DFT results

Measurements on unstrained Cu3TeS3Cl (R3m) find a volume of 20.34 Å³/atom (293 K, diffraction). Within DFT-PBE, Cu3TeS3Cl [#160] (+1.6% (0001) biaxial strain) is found to have a V/N of 21.1 Å^3/atom. Within SevenNet-l3i5 (machine-learned potential), lanthanum lutetium scandium oxide (LaLuSc2O6) [#121] is found to have a V/N of 12.8 Å^3/atom.